Simulation summary

With DFT (PBE), we obtain for ordered InP0.5As0.5 (space group Cm) a volume of 28 Å³/atom.

With MACE-MPA-0 (machine-learned potential), we obtain for InAlO3 (space group C2/m) a volume of 11 Å³/atom.

Calculations on Sn4Se5S3 (space group Cm) with PET-MAD-S 1.6+D3(BJ) (machine-learned potential) yield a volume of 25 Å³/atom.

Calculations on hcp nickel with DFT-LDA yield a volume of 10 Å³/atom. As measured, Ni (Fm-3m) has a volume of 10.94 Å³/atom (diffraction).